Calculations on ordered Ga₀.₂₅Al₀.₇₅S (#121) with MACE-MPA-0 (machine-learned potential) (remark: without LO-TO splitting) yield a highest phonon wavenumber at q = 0 (without LO–TO splitting) of 454 cm^-1.

With MACE-MPA-0 (machine-learned potential), we obtain for ordered Mg₂Ge₀.₅Si₀.₅O₄ (#216) an average volume per atom of 10.1 Å3/atom.

Calculations on GaN (P63/mmc) with rVV10 (remark: without LO-TO splitting) yield a highest phonon wavenumber at q = 0 (without LO–TO splitting) of 699 cm^-1. Experiment gives GaN (F-43m) a highest zone-centre phonon of 552 cm⁻¹.

With DFT-PBEsol, we obtain for beta-germanium nitride (#176) a calculated density of 5.258 g/cm3, an average nearest-neighbor distance ⟨dNN⟩ of 1.836 Å, a unit-cell edge length a of 8.051 Å, a unit-cell edge length c of 3.082 Å and a closest interatomic contact involving germanium of 1.834 Å. As measured, it has a = 8.038, c = 3.074 Å (β). As measured, Ge3N4 (phase not stated) has a density of 5.25 g/cm³ (300 K).

With SevenNet-l3i5 (machine-learned potential), we obtain for HgAlInTe₂Se₂ (#5) a ΔHf of -0.46 eV atom⁻¹.

With LDA (VWN), we obtain for TaCu (#12) an average DOS within approximately ±0.2 eV of the Fermi level of 0.751 states/eV per atom.

With DFT-PBE, we obtain for Sb2TaOsO8 (I-4) (remark: doubtful) a magnetization M of 0.07 μB per atom.

With DFT-PBE, we obtain for ordered Hf₀.₅Zr₀.₅GeO₄ (#82) (remark: doubtful) a mh* (harmonic average over directions) of 1.471 m0.

Calculations on MnO (manganese(II) oxide) (#119) with DFT-PBEsol yield an average volume per atom of 12.0 Å3/atom. As measured, MnO (Fm-3m) has a volume of 10.98 Å³/atom (diffraction).

With DFT-r2SCAN, we obtain for ordered In₀.₇₅Al₀.₁₂₅Ga₀.₁₂₅S (#38) an average volume per atom of 25.8 Å3/atom.

Calculations on InGaO3 (R3c) (+4.5% uniaxial strain along [0001], other dimensions held) with DFT-r2SCAN yield a lowest q = 0 optical phonon frequency ν_opt (minus sign if imaginary) of 125.4 cm^-1.

Calculations on cubic perovskite lead hafnate with rev-vdW-DF2 yield a me* of 0.27 m0.

Calculations on MgRuO₃ (#148) with DFT-PBE yield an average DOS within approximately ±0.2 eV of the Fermi level of 0.370 states/eV per atom and a near-EF spin polarization of -94.24 %.

With HSE06@PBE, we obtain for cotunnite hafnium oxide (#62) a computed electronic band gap of 5.16 eV. As measured, HfO2 (amorphous) has a band gap of 5.7 eV (electron energy loss spectroscopy).

Calculations on cubic PbMoO₃ with DFT-PBEsol yield a calculated density of 9.284 g/cm3, an average nearest-neighbor distance ⟨dNN⟩ of 2.152 Å, a unit-cell edge length a of 3.975 Å and a Mo-site bond length averaged over the 6 nearest neighbours of 1.988 Å. When PbMoO3 (Pm-3m) is measured, a = 3.999 Å (neutron powder diffraction at room temperature).

With rev-vdW-DF2, we obtain for Ge2TiSbTe5 (P3m1) (-2% uniaxial strain along [11-20]) a unit-cell edge length a of 4.143 Å, a unit-cell edge length c of 17.13 Å, a calculated density of 6.295 g/cm3, an average nearest-neighbor distance ⟨dNN⟩ of 2.871 Å, a min. Te–1NN distance of 2.821 Å and a longest center-to-vertex distance in the Te coordination polyhedron of 3.122 Å.

Calculations on Bi3Ta3Te4Se2 (P3m1) with DFT-PBE yield an average DOS within approximately ±0.4 eV of the Fermi level of 0.343 states/eV per atom.

With DFT (LDA), we obtain for GeSiN₂O (#4) ((001)-plane biaxial strain: +1.2%) (remark: doubtful) a mh* (harmonic average over directions) of 4.828 m0.

Calculations on SnSSe (#164) (lattice parameters set to MoSSe values) with r2SCAN+SOC yield an electronic density of states at the Fermi level N(EF) of 0.464 states/eV per atom.

With DFT (LDA), we obtain for Ni2Al (P-3m1) (+2% biaxial strain in the (11-20) plane) a unit-cell edge length a of 3.983 Å, a unit-cell edge length c of 4.956 Å, a calculated density of 7.168 g/cm3, an average nearest-neighbor distance ⟨dNN⟩ of 2.376 Å, a min. Ni–1NN distance of 2.339 Å and a longest center-to-vertex distance in the Ni coordination polyhedron of 2.983 Å.

Calculations on ordered Cd₀.₂₅Zn₀.₇₅S (#156) with DFT-r2SCAN yield a ΔHf of -0.93 eV atom⁻¹.

With MACE-MPA-0 (machine-learned potential), we obtain for β-Fe2PO5 (I41/amd) (-2% biaxial strain in the (001) plane) an average volume per atom of 11.4 Å3/atom. Measurements on unstrained Fe2PO5 (I41/amd) find a volume of 11.13 Å³/atom (17 K, diffraction).

With DFT-PBE, we obtain for CaSc₂Si₂O₈ (#165) (biaxially strained by -2.4% in the (0001) plane, cell otherwise fixed) an average nearest-neighbor distance ⟨dNN⟩ of 1.733 Å, a min. Ca–1NN distance of 2.362 Å and a longest center-to-vertex distance in the Ca coordination polyhedron of 2.362 Å.

Calculations on nitratine (sodium nitrate) (#167) with HSE06@PBE yield a computed Eg^dir of 5.499 eV.

Calculations on MgAl₂S₂Se₂ (#166) ((0001)-plane biaxial strain: -0.8%) with DFT (LDA) yield a me* of 0.19 m0.

With DFT-PBE, we obtain for ordered Hf₀.₂₅Ti₀.₇₅Si (#47) ((001)-plane biaxial strain: +1%) an average DOS within approximately ±0.2 eV of the Fermi level of 0.589 states/eV per atom, a strain energy Es of 1.542 meV atom⁻¹ and an average in-plane normal stress (+ tensile, − compressive) of 1.688 GPa.

Calculations on PtFeNiAl (#216) with PET-OMat-S (machine-learned potential) yield a lowest q = 0 optical phonon frequency ν_opt (minus sign if imaginary) of 86.67 cm^-1.

Calculations on TiSe₂ (titanium diselenide) (#137) (pressure: 8 GPa) with DFT-PBEsol yield a computed electronic band gap of 0.00 eV. In experiments on TiSe2 (P-3m1) at ambient pressure, the band gap is 0.07 eV.

Calculations on Li₂FeTe₂ (#115) (ferromagnetic) with DFT-PBE yield an average volume per atom of 25.7 Å3/atom.

With EAM (force field), we obtain for Fe (iron) (#139) (uniaxial ε_[001] = +2.4%, ε⊥ = 0) (remark: doubtful) a strain energy Es of 2.734 meV atom⁻¹ and a longitudinal stress in uniaxial tension (+) or compression (−) of 2.964 GPa.

With DFT-r2SCAN, we obtain for inverse Heusler Mn₂CoAl (#216) ((001)-plane biaxial strain: +2.4%) a maximum spin magnetic moment on a single atom of 3.541 μ_B.

Calculations on PbCdSeTe (#160) (pressure: 8 GPa) with RPBE yield an average volume per atom of 26.9 Å3/atom.